First-principles data

ZrNO4 [C2/m]
functional: r2SCAN+rVV10
volume: 14.1 Å³/atom

Mo3Te5 [C2/m]
functional: r2SCAN+rVV10
volume: 25.7 Å³/atom

Al2VO4 [I-42d]
functional: DFT-HSE06
volume: 9.5 Å³/atom

scandium oxide [P6_3cm]
functional: DFT-r2SCAN
volume: 12.0 Å³/atom
experiment: Sc2O3 (Ia-3): volume 11.89 Å³/atom (296 K, diffraction)

Bi2ZrSnS6 [Cmc2_1]
functional: r2SCAN+rVV10
volume: 25.8 Å³/atom

Nb4Cr2FeBe6 [R-3m]
functional: DFT-r2SCAN
volume: 12.2 Å³/atom

ZrSbAs [P4/nmm]
functional: r2SCAN+rVV10
volume: 21.4 Å³/atom

CoAlCrBSe6 [P-3]
functional: r2SCAN+rVV10
volume: 20.2 Å³/atom

BaFe2(PO4)2 [P1]
functional: r2SCAN+U
volume: 12.4 Å³/atom

MgTa2Mn [P4/nmm]
functional: DFT-r2SCAN
volume: 17.2 Å³/atom

Cu2Ga2O5 [P-1]
functional: DFT-r2SCAN
volume: 10.7 Å³/atom

germanium nitride [P2_1/c]
functional: DFT-r2SCAN
volume: 10.3 Å³/atom

Au2MoO4(CO2) [I4/mcm]
functional: r2SCAN+rVV10
volume: 15.4 Å³/atom

AgMnVSe4 [Imma]
functional: r2SCAN+rVV10
volume: 21.6 Å³/atom

Cu3Si2Bi3 [Pm]
functional: r2SCAN+rVV10
volume: 21.4 Å³/atom

Mn2GaAl(AsO4)4 [C2]
functional: DFT-HSE06
volume: 15.8 Å³/atom

TiF4 [P-421m]
functional: r2SCAN+U+rVV10
volume: 12.2 Å³/atom

MnGaB [Pmmm]
functional: DFT-r2SCAN
volume: 11.8 Å³/atom

YNiRuIrPdZn [Cm]
functional: DFT-r2SCAN
volume: 15.3 Å³/atom

Pt3S2 [R32]
functional: r2SCAN+rVV10
volume: 16.9 Å³/atom

Ag3Sn5Bi2 [P3m1]
functional: r2SCAN+rVV10
volume: 29.1 Å³/atom

In5AlO4 [P-3m1]
functional: DFT-r2SCAN
volume: 16.5 Å³/atom

Ca2CuIn [Cm]
functional: DFT-r2SCAN
volume: 25.9 Å³/atom

Lu3O4 [P-1]
functional: DFT-r2SCAN
volume: 14.8 Å³/atom